Simulation summary

AlRu2Ta3(110) in #123, 8.4 Å slab by HSE12s+SOC => calculated band-gap energy 0.00 eV
BiRuAs(010) in #14, 9.7 Å slab by r2SCAN+SOC => DOS within ~0.2 eV of EF 0.448 states/eV per atom
GeTiTe3 in #148 by rMS-RPBEl (remark: doubtful: it includes the strain energy of another functional's geometry) => ΔEf -0.39 eV per atom
AgPd5, (010)-oriented film, t ≈ 12 Å, outermost Pd atoms replaced with Ni by hybrid DFT (HSE06) => calculated band-gap energy 0.00 eV
Mo8TaTi3 in #71, lead dopant on a molybdenum site (next to 9 Mo, 2 Ta and 3 Ti), on 1 of 24 sublattice sites by HISS => DOS within ~0.4 eV of EF 0.509 states/eV per atom
Al2Ga3Sc3N8 in #81, neutral aluminum vacancy (site 1 of 2), 32-atom cell, μi = μi(pure element) by hybrid DFT (HSE06) (remark: doubtful: it includes the strain energy of another functional's geometry) => energy of formation 9.82 eV
Bi4Mg2SrBa in #107 by DFT-PBEsol => cell length a 4.630 angstrom, c-axis lattice parameter 23.83 angstrom, ρ 7.210 g/cm3, average nearest-neighbor distance 3.188 angstrom, minimum interatomic distance 2.963 angstrom
Ni2Co5Fe7 in #123 by PET-OMat-S (machine-learned potential) => ΔEf -0.02 eV per atom
Ga2NiRh3(11-20) in #164, 6.3 Å slab by hybrid DFT (HSE06) => E_vac − EF 4.69 eV
Ni3Fe2Mn(010) in #38, 3.4 Å slab by HISS => calculated band-gap energy 0.00 eV
Al7GaP8 in #111, neutral phosphorus vacancy (next to 3 Al and 1 Ga), 64-atom cell, μi = μi(pure element) by hybrid DFT (HSE06) => energy of formation 4.56 eV
GaCr4 in #87 by DFT-PBEsol => incompressibility 244 GPa
CoPt4Ni3Si4 in Pm, neutral H interstitial, 24-atom cell, from the pure elements by DFT (r2SCAN) => energy of formation 0.99 eV
In2Ag2S3O in #6 by DFT-PBEsol => ΔEf -0.53 eV per atom
Cr2MnSe4 in #2 by DFT (r2SCAN) => maximum local spin moment 4.174 Bohr magnetons
LaKSiS4 in #4, calcium dopant on a potassium site, on 1 of 4 sublattice sites by DFT (r2SCAN) => cell length a 6.665 angstrom, unit-cell edge length b 6.577 angstrom, c-axis lattice parameter 8.337 angstrom, average nearest-neighbor distance at the 8-coordinate dopant site 3.172 angstrom, per-atom volume change ΔV/V0 -4.893 %
Si2CGe in #26 by MS2 => DOS within ~0.4 eV of EF 0.075 states/eV per atom
NbFe2In in Fm-3m, (110) surface, 8.6 Å film by HISS => calculated band-gap energy 0.00 eV
Nb2TaSe6H3 in #8 by rVV10 => ΔEf -0.70 eV per atom
chalcopyrite beryllium silicon nitride by DFT-PBEsol => volume per atom 8.3 Å³/atom [experiment: BeSiN2 (Pna21): volume 8.36 Å³/atom (diffraction)]
ScTeSe in #63 by MACE-MPA-0 (machine-learned potential) => ΔEf -1.26 eV per atom
GaBAs2(11-20) in #156, 14.6 Å slab by DFT (r2SCAN) => ionization potential (IP) 4.52 eV
SrBa3 in #63 by vdW-DF-cx => DOS within ~0.2 eV of EF 0.861 states/eV per atom
Nb3Ge2(100) in #127, 6.8 Å slab by optB88-vdW => DOS within ~0.2 eV of EF 1.050 states/eV per atom